Computed values

PBEsol run on hexagonal Pd2Ge (space group P-62m) finished: density of states within about 0.4 eV of the Fermi level = 0.248 states/eV per atom
HSE06 run on AgP2BiS6, Pb substituting for P (site 1 of 2) in a sheet, 1 in 6 finished: computed widest gap near the Fermi level = 1.390 eV, computed gap between filled and empty levels = 0.386 eV, largest spin moment on one atom = 0.057 μB
LDA run on monoclinic NiWO4(001), thickness t = 4.9 Å (remark: doubtful) finished: mean distance to the nearest neighbour = 1.798 Å, distance between the film's outermost nuclei = 4.135 Å, shortest distance between two atoms = 1.745 Å
PBE run on C2 In1 Sb1 Ti4 (space group P-6m2) finished: lattice constant a = 3.188 Å, lattice constant c = 13.77 Å, density = 6.192 g/cm³, mean distance to the nearest neighbour = 2.351 Å, shortest distance between two atoms = 2.138 Å
HSE06@PBE run on 8H-ZnS, substitutional selenium on the sulfur site (site 2 of 4), 1/24 substitution finished: computed widest gap near the Fermi level = 3.342 eV, computed gap between filled and empty levels = 3.342 eV [expt.: undoped ZnS (8H, P63mc): band gap = 3.83 eV]
PBE+D3(BJ) run on sellaite (MgF2), substitutional sulfur on the fluorine site, +1.5% biaxial strain in the (001) plane, 1/16 doping finished: computed widest gap near the Fermi level = 3.312 eV, computed gap between filled and empty levels = 1.121 eV [expt.: undoped MgF2 (P42/mnm): band gap = 12.4 eV (reflectance)]
HSE03 run on Pb1 Se2 Zn1 (space group R3m), 2D slab, 2-layer-thick film finished: computed band gap = 1.38 eV
PBE run on Mo1 Ta2 W2 (space group I4mm) finished: energy of formation = -0.13 eV per atom
PBE run on Al1 In1 O3(11-20) (space group R3c), thickness t = 5.2 Å finished: electron affinity = 4.87 eV
revTPSS run on Hf3 S3 Se1 Te2, 2D slab finished: electron affinity = 4.79 eV
PBE run on zincblende CdS(110), thickness t = 6.2 Å finished: electron affinity = 4.15 eV [expt.: CdS (P63mc): electron affinity = 4.5 eV]
rev-vdW-DF2 run on rock-salt ZrN (space group Fm-3m) finished: density of states within about 0.2 eV of the Fermi level = 0.332 states/eV per atom, mean Fermi velocity = 10.25 10⁵ m/s
MACE-MPA-0 (machine-learned potential) run on La1 Nb2 O8 Y1 (space group C2) finished: bulk modulus = 120 GPa
PBEsol run on ordered Ge0.375Si0.625 (space group Cm), neutral missing silicon atom (site 4 of 5), supercell size: 32 atoms, chemical potential limit: Ge-rich (remark: doubtful: it includes the strain energy of another functional's geometry) finished: defect formation energy = 3.08 eV
HSEsol run on O8 Ti1 V3 (space group Cmmm) finished: largest spin moment on one atom = 0.828 μB
PBE run on SmPtSi3 (space group Fmm2) (remark: doubtful: the pseudopotential, basis or grid may have caused an error) finished: net moment = 1.12 μB per atom